* rhombohedral Co₃PtSi₄ (No. 146): PET-OMat-S (machine-learned potential) G_Hill 75.09 GPa, Young's modulus (Voigt–Reuss–Hill average) 200.8 GPa, C11 306.3 GPa, C12 154.4 GPa, C13 146.4 GPa, C33 348.2 GPa
* hexagonal B₆N₅P (No. 189): GFN1-xTB (tight binding) G_Hill 70.71 GPa, Young's modulus (Voigt–Reuss–Hill average) 177.4 GPa, C11 749.5 GPa, C12 241.8 GPa, C13 3.55 GPa
* monoclinic In₂Al₂As₃Sb (No. 6): GGA-PBEsol G_Hill 30.15 GPa, Young's modulus (Voigt–Reuss–Hill average) 77.25 GPa, Poisson's ratio (Hill) 0.281, HV (empirical estimate) 4.552 GPa, polycrystalline longitudinal elastic wave velocity vl 4.512 km s⁻¹
* trigonal MgZnO₂ (No. 156): GGA-PBEsol G_Hill 43.11 GPa, Young's modulus (Voigt–Reuss–Hill average) 116.5 GPa, C11 198.1 GPa, C12 112.1 GPa, C13 98.22 GPa
* monoclinic NiMn₃Te₄ (No. 12): MACE-MPA-0 (machine-learned potential) G_Hill 19.63 GPa, Young's modulus (Voigt–Reuss–Hill average) 50.55 GPa
* In2PSb (R-3m): PET-OMat-S (machine-learned potential) G_Hill 18.59 GPa, Young's modulus (Voigt–Reuss–Hill average) 49.62 GPa, C11 81.94 GPa, C12 37.58 GPa, C13 36.62 GPa, C33 66.86 GPa
* AgCuAl (P3m1): PET-OMat-S (machine-learned potential) G_Hill 32.08 GPa, Young's modulus (Voigt–Reuss–Hill average) 87.53 GPa, C11 146.1 GPa, C12 91.30 GPa, C13 76.22 GPa, C33 189.2 GPa
* wurtzite ZnTe (No. 186): r²SCAN G_Hill 25.51 GPa, Young's modulus (Voigt–Reuss–Hill average) 65.39 GPa, C11 86.43 GPa, C12 36.13 GPa, C13 25.09 GPa; vs experiment: ZnTe (F-43m): shear modulus 23 GPa (polycrystal, 298 K), Young's modulus 61.1 GPa
* rutile GeO2 (P42/mnm): GGA-PBEsol G_Hill 133.8 GPa, Young's modulus (Voigt–Reuss–Hill average) 338.8 GPa, C11 301.7 GPa, C13 174.7 GPa, C33 554.5 GPa, C44 145.3 GPa; vs experiment: shear modulus 150.8 GPa (rutile structure, 298 K, isotropic average), Young's modulus 378 GPa (tetragonal), C11 337.2 GPa (single crystal, ultrasonics), C13 187.4 GPa (rutile structure, 298 K), C33 599.4 GPa (rutile structure, 298 K), C44 161.5 GPa (rutile structure, 298 K)
* TiFePt2Ni4 (Pmmm): PET-OMat-S (machine-learned potential) G_Hill 97.45 GPa, Young's modulus (Voigt–Reuss–Hill average) 250.6 GPa, Poisson's ratio (Hill) 0.286, polycrystalline longitudinal elastic wave velocity vl 5.222 km s⁻¹, isotropic aggregate VS 2.860 km s⁻¹, elastic-constant Debye temperature TD 407.0 K
* InGaAlAs3 (P3m1): PET-MAD-S 1.6+D3(BJ) (machine-learned potential) G_Hill 34.56 GPa, Young's modulus (Voigt–Reuss–Hill average) 87.83 GPa, C11 114.7 GPa, C12 40.47 GPa, C13 33.16 GPa, C33 132.0 GPa
* Ti2W2RuCu3 (I4mm): MACE-MPA-0 (machine-learned potential) G_Hill 35.22 GPa, Young's modulus (Voigt–Reuss–Hill average) 99.59 GPa, C11 295.8 GPa, C12 116.3 GPa, C13 164.6 GPa, C33 251.9 GPa
* wurtzite CuCl (No. 186): GGA-PBEsol G_Hill 10.57 GPa, Young's modulus (Voigt–Reuss–Hill average) 29.99 GPa, C11 72.59 GPa, C12 54.24 GPa, C13 53.64 GPa; vs experiment: CuCl (F-43m): shear modulus 8.9 GPa, Young's modulus 24.8 GPa
* hexagonal Ca₃BiPAs₂ (No. 187): MACE-MPA-0 (machine-learned potential) G_Hill 10.89 GPa, Young's modulus (Voigt–Reuss–Hill average) 29.70 GPa, C11 50.61 GPa, C12 42.00 GPa, C13 12.25 GPa, C33 91.63 GPa
* monoclinic MgCdB₄C₄ (No. 10): SevenNet-0 (machine-learned potential) G_Hill 49.20 GPa, Young's modulus (Voigt–Reuss–Hill average) 133.0 GPa, Poisson's ratio (Hill) 0.351, polycrystalline longitudinal elastic wave velocity vl 7.657 km s⁻¹, isotropic aggregate VS 3.665 km s⁻¹, elastic-constant Debye temperature TD 563.3 K
* monoclinic CrPt₂CoO₄ (No. 12): SevenNet-0 (machine-learned potential) (remark: doubtful: it relaxed to a cell whose proportions differ from the given one's by over 8%) G_Hill 39.24 GPa, Young's modulus (Voigt–Reuss–Hill average) 108.8 GPa
* tetragonal NbAs (No. 109): LDA G_Hill 89.34 GPa, Young's modulus (Voigt–Reuss–Hill average) 230.8 GPa, C11 299.5 GPa, C12 157.6 GPa, C13 130.3 GPa, C33 242.9 GPa
* trigonal SiC (No. 156): Tersoff (force field) G_Hill 182.1 GPa, Young's modulus (Voigt–Reuss–Hill average) 429.9 GPa, energy relative to the P63mc phase 0.00 meV per atom, Poisson's ratio (Hill) 0.181, HV (empirical estimate) 27.49 GPa, polycrystalline longitudinal elastic wave velocity vl 12.05 km s⁻¹; vs experiment: SiC (phase not stated): Poisson's ratio 0.16 (ceramic, hot pressed), Knoop hardness 2600 kgf/mm² (298 K), longitudinal speed of sound 13.06 km/s; SiC (α, P63mc): shear modulus 191 GPa (ceramic, extrapolated to zero porosity), Young's modulus 410 GPa (ceramic, sintered)
* tetragonal B₂SbAs (No. 115), on the lattice of B2SbP: PET-OMat-S (machine-learned potential) G_Hill 103.8 GPa, Young's modulus (Voigt–Reuss–Hill average) 253.9 GPa, C11 302.8 GPa, C12 54.64 GPa, C13 100.2 GPa, C33 261.1 GPa
* trigonal CdZn₅S₅Se (No. 156): PET-OMat-S (machine-learned potential) G_Hill 28.86 GPa, Young's modulus (Voigt–Reuss–Hill average) 75.04 GPa, C11 101.3 GPa, C12 45.53 GPa, C13 36.56 GPa, C33 123.7 GPa
* CaCdAsBr (Pmm2): PET-OMAD-S (machine-learned potential) G_Hill 4.53 GPa, Young's modulus (Voigt–Reuss–Hill average) 12.72 GPa, Poisson's ratio (Hill) 0.403, polycrystalline longitudinal elastic wave velocity vl 2.718 km s⁻¹, isotropic aggregate VS 1.094 km s⁻¹, elastic-constant Debye temperature TD 114.2 K
* trigonal PbSnC₂ (No. 156): r²SCAN (remark: doubtful) G_Hill 72.99 GPa, Young's modulus (Voigt–Reuss–Hill average) 180.8 GPa, C11 219.3 GPa, C12 80.81 GPa, C13 45.96 GPa, C33 253.6 GPa
* hexagonal HgCdS₂ (No. 186): GGA-PBEsol G_Hill 16.54 GPa, Young's modulus (Voigt–Reuss–Hill average) 45.48 GPa, C11 85.31 GPa, C12 53.30 GPa, C13 43.90 GPa, C33 94.52 GPa
* trigonal Ga₄TeSeS₂ (No. 156): rVV10 G_Hill 17.96 GPa, Young's modulus (Voigt–Reuss–Hill average) 45.27 GPa, C11 84.56 GPa, C12 23.30 GPa, C13 13.71 GPa
* normal spinel MgIn₂O₄: PET-MAD-S 1.6 (machine-learned potential) G_Hill 62.53 GPa, Young's modulus (Voigt–Reuss–Hill average) 164.8 GPa, C11 211.5 GPa, C12 119.6 GPa, C44 76.89 GPa, Poisson's ratio (Hill) 0.317
* Na3Bi2PS6 (P-3m1): MACE-MPA-0 (machine-learned potential) G_Hill 25.99 GPa, Young's modulus (Voigt–Reuss–Hill average) 64.33 GPa, C11 87.40 GPa, C12 26.18 GPa, C13 22.45 GPa, C33 58.61 GPa
* orthorhombic HfTi₃Si₈ (No. 21): PET-MAD-S 1.6 (machine-learned potential) G_Hill 105.0 GPa, Young's modulus (Voigt–Reuss–Hill average) 248.0 GPa
* tetragonal Rb₃BrI₂ (No. 123): PET-OMAD-S (machine-learned potential) G_Hill 7.89 GPa, Young's modulus (Voigt–Reuss–Hill average) 19.96 GPa, C11 31.37 GPa, C12 5.46 GPa, C13 5.84 GPa, C33 30.72 GPa
* orthorhombic BiSbO₄ (No. 65): PET-OMat-S (machine-learned potential) G_Hill 61.47 GPa, Young's modulus (Voigt–Reuss–Hill average) 160.7 GPa
* CoCu2Al (Immm): PET-OMat-S (machine-learned potential) G_Hill 37.54 GPa, Young's modulus (Voigt–Reuss–Hill average) 103.9 GPa, Poisson's ratio (Hill) 0.384, polycrystalline longitudinal elastic wave velocity vl 5.188 km s⁻¹, isotropic aggregate VS 2.250 km s⁻¹, elastic-constant Debye temperature TD 331.2 K
* Co (Fm-3m): MACE-MPA-0 (machine-learned potential) G_Hill 105.5 GPa, Young's modulus (Voigt–Reuss–Hill average) 270.4 GPa, C11 292.7 GPa, C12 162.9 GPa, C44 146.1 GPa; vs experiment: Young's modulus 199.7 GPa (β (fcc), 298 K), C11 225 GPa (298 K), C12 160 GPa (298 K), C44 92 GPa (298 K); Co (P63/mmc): shear modulus 76.8 GPa (single crystal, Voigt-Reuss average of measured single-crystal constants)
* orthorhombic W₂MoO₉ (No. 65): MACE-MPA-0 (machine-learned potential) G_Hill 94.67 GPa, Young's modulus (Voigt–Reuss–Hill average) 237.0 GPa, Poisson's ratio (Hill) 0.251, polycrystalline longitudinal elastic wave velocity vl 7.282 km s⁻¹, isotropic aggregate VS 4.196 km s⁻¹, elastic-constant Debye temperature TD 554.7 K